First-principles data

We ran DFT-PBEsol on fluorite-type CoSi2(111) in Fm-3m (15.3 Å film) and found that its work function is 5.1 eV. When CoSi2 (Fm-3m) is measured, the work function is 4.55 eV (polycrystal). When orthorhombic PdSn(010) (5.9 Å film) is calculated with DFT-PBEsol, the work function is 4.4 eV. We ran DFT (LDA) on a sheet of FePS3 in C2/m (2 layers) and found that its work function is 5.3 eV. In experiments on FePS3 (layered van der Waals crystal, C2/m), the work function is 4.9 eV ((001) face, UPS). We ran SCAN on a (10-10) film of CV2 (about 10 Å thick) and found that its work function is 3.3 eV. We ran DFT-PBEsol on the (100) surface of ZrTiN in Cmmm (6.9 Å film) and found that its work function is 3.6 eV. When TiGeSi(010) in C2/c (8.3 Å film) is calculated with DFT (LDA), the work function is 4.7 eV. We ran r2SCAN+D3(BJ)-ATM on Zr at the Hf position (Zr_Hf) (10-fold site) in a sheet of Hf2Te3S3 (under +1% of biaxial strain in its plane, 12.5% Zr) (remark: doubtful) and found that its work function is 4.8 eV. We ran DFT-r2SCAN on MgCuAl2(010) in Cmcm (4.6 Å film) and found that its work function is 3.8 eV.